First-principles data

* intermetallic Fe<sub>2</sub>CoNi in Fm-3m, #225, at p = 12 GPa: DFT (PBEsol) cell volume per atom 10.6 Å3/atom
* lanthanum nickel silicide La<sub>3</sub>Ni<sub>4</sub>Si<sub>4</sub> in Immm, #71, (001) in-plane biaxial strain of +1%, no out-of-plane cell relaxation: DFT (PBEsol) density of states N(E) averaged over approximately E<sub>F</sub> ± 0.4 eV 0.801 states/eV per atom, elastic strain energy 2.403 meV/atom, average in-plane stress (tensile positive) 2.323 GPa
* zinc-blende AlP in F-43m, #216, (110) in-plane biaxial strain of +2.4%, no out-of-plane cell relaxation: HSE06 hybrid DFT calculated band gap 2.31 eV [observed: unstrained AlP (F-43m): band gap = 2.45 eV (300 K, indirect absorption edge)]
* Li<sub>8</sub>SiGeO<sub>8</sub> in Amm2, #38, uniaxial [010] strain of +1.6%, laterally clamped: PET-OMAD-S (machine-learned potential) elastic strain energy 1.187 meV/atom, uniaxial stress σ (positive in tension) 2.560 GPa
* indium tantalum oxide InTaO<sub>4</sub> in Cmmm, #65, +1% equibiaxial strain in (100): PBE0@PBE calculated direct band gap 5.003 eV
* zirconium titanium niobium silicide ZrTiNb<sub>2</sub>Si<sub>4</sub> in Pmm2, #25: r2SCAN meta-GGA crystal density 5.641 g/cm³, mean NN distance 2.607 angstrom, cell length a 3.643 angstrom, cell length b 7.542 angstrom, c 4.684 angstrom, mean radius of the first coordination shell around the niobium site 2.770 angstrom
* NaPb<sub>2</sub>Se<sub>6</sub>I in Fm-3m, #225: SevenNet-0 (machine-learned potential) frequency of the lowest Γ-point optical mode (negative values denote imaginary frequencies) -95.38 cm-1
* hafnium niobium nitride HfNb<sub>4</sub>N<sub>5</sub> in I4/mmm, #139: MACE-MPA-0 (machine-learned potential) compression modulus 313 GPa
* BaCl2 in Pnma, -0.75% biaxial strain in the (100) plane: DFT (PBEsol) average electron effective mass 0.69 m0
* InGa<sub>2</sub>Sb<sub>2</sub>As in Cm, #8: r2SCAN meta-GGA formation energy per atom -0.27 eV per atom
* hafnium platinum silicide HfPtSi in Pnma, #62: SevenNet-l3i5 (machine-learned potential) Voigt–Reuss–Hill shear modulus 55.76 GPa, Hill-averaged Young's modulus 152.3 GPa
* tungsten nitride WN in P6<sub>3</sub>mc, #186: DFT (PBEsol) formation energy per atom -0.40 eV per atom [observed: WN (phase not stated): formation enthalpy = -24 kJ/mol]
* SnSiO<sub>4</sub> in Cmmm, #65: GW (G0W0 from PBEsol) calculated band gap 4.17 eV
* lead scandium tantalum sulfide Pb<sub>2</sub>ScTaS<sub>6</sub> in C2/m, #12, uniaxial [100] strain of +1%, laterally clamped: DFT (PBE) hole conductivity effective mass (directional harmonic mean) 0.492 m0, elastic strain energy 0.771 meV/atom, uniaxial stress σ (positive in tension) 1.167 GPa
* D022 NbAl<sub>3</sub> in I4/mmm, #139, uniaxial [001] strain of +1.2%: DFT (PBEsol) density of states N(E) averaged over approximately E<sub>F</sub> ± 0.2 eV 0.137 states/eV per atom, elastic strain energy 1.765 meV/atom, uniaxial stress σ (positive in tension) 3.180 GPa
* manganese zinc nitride Mn<sub>3</sub>ZnN in Pm-3m, #221, in the unit cell of Ni<sub>3</sub>ZnN: r2SCAN meta-GGA net spin moment 1.87 Bohr magnetons per atom
* hafnium cobalt nickel germanide HfCo<sub>5</sub>NiGe<sub>6</sub> in Cmm2, #35, uniaxial [100] strain of +1.5%: SevenNet-l3i5 (machine-learned potential) cell volume per atom 13.4 Å3/atom
* BaGeF<sub>6</sub> in R-3m, #166, +1.6% equibiaxial strain in (0001): MACE-MPA-0 (machine-learned potential) cell volume per atom 15.0 Å3/atom [observed: unstrained BaGeF6 (R-3m): volume = 13.63 Å³/atom (diffraction)]
* hafnium tantalum niobium nitride HfTa<sub>2</sub>Nb<sub>2</sub>N<sub>5</sub> in I4mm, #107: MACE-MPA-0 (machine-learned potential) cell volume per atom 11.2 Å3/atom
* intermetallic PbBi in Fm-3m, #225: WC (remark: doubtful: the k-mesh, or the interpolation on it, may be too coarse) density of states N(E) averaged over approximately E<sub>F</sub> ± 0.2 eV 0.707 states/eV per atom, average electron speed at the Fermi level 13.08 10⁵ m/s
* GeSi3 in P3m1, -3% biaxial strain in the (0001) plane: DFT (PBE) lattice strain perpendicular to the (0001) planes 1.037 %
* strontium bismuth niobium oxide Sr<sub>4</sub>BiNbO<sub>8</sub> in C2/m, #12: SevenNet-l3i5 (machine-learned potential) Voigt–Reuss–Hill shear modulus 40.40 GPa, Hill-averaged Young's modulus 104.8 GPa
* hcp Co in P6<sub>3</sub>/mmc, #194: DFT (PBE) net spin moment 1.63 Bohr magnetons per atom [observed: saturation moment per atom = 1.72 μB (single crystal, Magnetization curves down to 2.4 K)]
* NbWAsP<sub>3</sub> in Cm, #8: r2SCAN+rVV10 density of states N(E) averaged over approximately E<sub>F</sub> ± 0.2 eV 0.383 states/eV per atom